{"formula": "Ba5Ge5N2", "sg": "Imm2", "xc": "r2SCAN+rVV10", "bulk modulus [GPa]": 44}
{"formula": "Pt2AuAl", "sg": "Pmma", "xc": "r2SCAN", "bulk modulus [GPa]": 201}
{"formula": "Mg2Ta2Ru3", "sg": "I4/mmm", "xc": "r2SCAN", "bulk modulus [GPa]": 129}
{"formula": "TcAl6", "sg": "Cmcm", "xc": "r2SCAN", "bulk modulus [GPa]": 117}
{"formula": "CoNi2", "sg": "P-3m1", "xc": "r2SCAN", "bulk modulus [GPa]": 220}
{"formula": "La8CoTe7", "sg": "Fm-3m", "xc": "r2SCAN+rVV10", "bulk modulus [GPa]": 56}
{"formula": "Gd4TiO4Se4", "sg": "C2/m", "xc": "r2SCAN", "bulk modulus [GPa]": 78}
{"formula": "Y7Th2C3N3F6", "sg": "Cm", "xc": "r2SCAN", "bulk modulus [GPa]": 134}
{"formula": "LuAuO2", "sg": "P63/mmc", "xc": "r2SCAN", "bulk modulus [GPa]": 134}
{"formula": "Li4HgCdSn2S8", "sg": "Pm", "xc": "r2SCAN+rVV10", "bulk modulus [GPa]": 41}
{"formula": "LuHfTiRu3", "sg": "P3m1", "xc": "r2SCAN", "bulk modulus [GPa]": 187}
{"formula": "Mn7SiSb2", "sg": "I4mm", "xc": "r2SCAN", "bulk modulus [GPa]": 75}
{"formula": "RbLa2InO5", "sg": "Pnma", "xc": "r2SCAN", "bulk modulus [GPa]": 107}
{"formula": "MgV2O6", "sg": "R-3", "xc": "r2SCAN", "bulk modulus [GPa]": 72}
{"formula": "V4Ni12Cu3Ga", "sg": "P21/m", "xc": "r2SCAN", "bulk modulus [GPa]": 215}
{"formula": "HfTiO4", "sg": "I4_1/amd", "xc": "r2SCAN", "bulk modulus [GPa]": 212, "experiment": "HfTiO4 (columbite-type (alpha-PbO2), disordered cations, Pbcn): bulk modulus 147 GPa (ceramic, 300 K, high-pressure x-ray diffraction)"}
{"formula": "La24V7BO48", "sg": "Pm", "xc": "r2SCAN+U", "bulk modulus [GPa]": 117}
{"formula": "spinel MnRh2O4", "xc": "r2SCAN+U", "bulk modulus [GPa]": 189}
{"formula": "Bi2CuO4", "sg": "P4/ncc", "xc": "r2SCAN", "bulk modulus [GPa]": 61}
{"formula": "CeZr3C2N2", "sg": "R-3m", "xc": "r2SCAN", "bulk modulus [GPa]": 205}
{"formula": "Ba4Cu3Te3", "sg": "P-3m1", "xc": "r2SCAN", "bulk modulus [GPa]": 36}
{"formula": "beta-brass (CuZn)", "xc": "r2SCAN", "bulk modulus [GPa]": 136, "experiment": "bulk modulus 116.2 GPa (from measured elastic constants)"}
{"formula": "Ag6(SO4)(SeO4)F2", "sg": "F-43m", "xc": "r2SCAN+rVV10", "bulk modulus [GPa]": 65}
{"formula": "HfTiW4Au2", "sg": "Pmma", "xc": "r2SCAN", "bulk modulus [GPa]": 220}
{"formula": "Ti3C2N", "sg": "P4/nmm", "xc": "r2SCAN", "bulk modulus [GPa]": 273}
{"formula": "La4MgFe2O12", "sg": "R-3", "xc": "r2SCAN+U", "bulk modulus [GPa]": 141}
{"formula": "Ru3Ga", "sg": "C2/m", "xc": "LDA", "bulk modulus [GPa]": 292}
{"formula": "Zr2CuZn2Al", "sg": "C2/m", "xc": "r2SCAN", "bulk modulus [GPa]": 120}
{"formula": "Nb3MoTe2", "sg": "P4mm", "xc": "r2SCAN+rVV10", "bulk modulus [GPa]": 72}
{"formula": "AgMoO3", "sg": "Pm-3m", "xc": "r2SCAN", "bulk modulus [GPa]": 228}
{"formula": "Zr2Cu2As3", "sg": "R-3m", "xc": "r2SCAN", "bulk modulus [GPa]": 121}
{"formula": "alpha-Fe2O3", "sg": "R-3c", "xc": "r2SCAN+U", "bulk modulus [GPa]": 215, "experiment": "bulk modulus 227 GPa"}